Computed values

Calculations on Ba2Ag2ZnO2Se2 (I4/mmm) with r2SCAN+D3(BJ) (remark: doubtful) yield a direction-averaged hole mass mh (harmonic mean) of 0.442 m_0. Calculations on CsFeI3 (P63/mmc) (spins alternating (0001) planes) with HISS yield a net magnetization of 0.00 μ_B/atom. With PBEsol, we obtain for Ir3Co4 (R3m) (+2% uniaxial strain along [1-100]) an average strain perpendicular to the loading direction of -0.468 %. With r2SCAN, we obtain for Cr₃Si (Pm3̄n, cubic) (+3% equibiaxial strain in (001), other strain components zero) an average DOS within approximately ±0.2 eV of the Fermi level of 0.701 states/eV per atom and a mean biaxial stress (tension positive) of 17.05 GPa. With r2SCAN+D3(BJ), we obtain for NaScO₂ (R3̄m, rhombohedral) a volume per atom of 14.0 Å³/atom. As measured, NaScO2 (R-3m) has a volume of 11.77 Å³/atom (diffraction). Calculations on ScGaAl₂N₄ (Pm, monoclinic) (Pm-ordered, unlike-pair fraction 46%) with HSE06 yield a length of lattice vector a of 5.137 Å, a b-axis lattice constant of 3.221 Å, a unit cell dimension c of 5.598 Å, a mass per unit volume of 4.027 g cm⁻³ and a mean nearest-neighbor separation of 1.915 Å. Calculations on Zn₄MnSe₄Te (I4̄, tetragonal) with PBEsol+DMFT yield a largest screened d-shell local moment in the paramagnetic phase of 4.792 Bohr magnetons and a maximum instantaneous local moment of a d shell of 4.814 Bohr magnetons. Calculations on CH₄N₂S (P2₁/c, monoclinic) (at 2 GPa) with LDA yield a direction-averaged hole mass mh (harmonic mean) of 2.197 m_0. Calculations on CsK5P2 (P3m1) with PET-OMAD-S (machine-learned potential) yield a formation energy from the elements of -0.21 eV/atom. With r2SCAN, we obtain for Hg₃Zn₃S₂Se₄ (P3m1, trigonal) a C33 of 113.8 GPa, a C44 of 15.40 GPa, a VRH Poisson's ratio of 0.352, a polycrystalline longitudinal elastic wave velocity vl of 3.594 km/s, a polycrystalline transverse sound velocity of 1.719 km/s and a ΘD (elastic) of 196.9 K. With HSEsol, we obtain for HfTa (Pm3̄m, cubic) a volume per atom of 19.5 Å³/atom. With optB88-vdW, we obtain for Zr₃Ir₂Cu (Cmmm, orthorhombic) a formation energy from the elements of -0.67 eV/atom. With PBEsol, we obtain for Ti3V2 (R-3m) a formation energy from the elements of 0.07 eV/atom. With BEEF-vdW, we obtain for MgCd₂HgTe₄ (P3m1, trigonal) (P3m1-ordered, unlike-pair fraction 10%) a calculated band gap of 0.29 eV. Calculations on RuPtP (F4̄3m, cubic) with r2SCAN yield a C44 of 57.41 GPa, a VRH Poisson's ratio of 0.328, a polycrystalline longitudinal elastic wave velocity vl of 5.553 km/s, a polycrystalline transverse sound velocity of 2.807 km/s and a ΘD (elastic) of 384.9 K. With SevenNet-0 (machine-learned potential), we obtain for SrCaRu₂O₆ (C2/m, monoclinic) a formation energy from the elements of -1.79 eV/atom. Calculations on PbMg2O3 (Immm) with HSE06 yield a mass per unit volume of 6.756 g cm⁻³, a mean nearest-neighbor separation of 2.129 Å, a length of lattice vector a of 3.418 Å, a b-axis lattice constant of 4.129 Å, a unit cell dimension c of 10.58 Å and a mean Pb-site bond distance (CN = 8) of 2.725 Å. With WC, we obtain for CuPS₃ (C2/m, monoclinic) (C2/m-ordered, unlike-pair fraction 43%) (remark: doubtful: it includes the strain energy of another functional's geometry) a total energy minus that of the C2/m configuration in which 57% of pairs are unlike of 171.8 meV atom⁻¹. Calculations on Pb₂Mg₂SSe₃ (P4mm, tetragonal) (at 3 GPa) with mTASK yield a direction-averaged hole mass mh (harmonic mean) of 0.270 m_0. Calculations on BaDyO₆I (P312, trigonal) with PBEsol yield a formation energy from the elements of -2.03 eV/atom. Calculations on SnBr₂ (Pnma, orthorhombic) with HSE06 yield a calculated band gap of 3.14 eV. Experimentally, SnBr2 (Pnma) has a band gap of 3.4 eV. Calculations on LiNbO₂ (P6₃/mmc, hexagonal) ([11̄00] axis strained uniaxially by -3%) with PBEsol yield an average electron effective mass of 1.32 m_0. With PBEsol, we obtain for Rh₅Ni₂ (I4/mmm, tetragonal) (at 6 GPa) a calculated band gap of 0.00 eV. With HSE06+BSE, we obtain for CsMnBiCl₆ (P312, trigonal) a binding energy of the first direct exciton of 1.334 eV, a lowest dipole-allowed exciton energy of 3.299 eV and an index of refraction n at a wavelength of 589 nm accounting for electron-hole attraction of 1.873.